Formula  Method  Volume [Å³ per atom]  observed
AlSb  DFT-PBE  30  volume 28.86 Å³/atom (diffraction)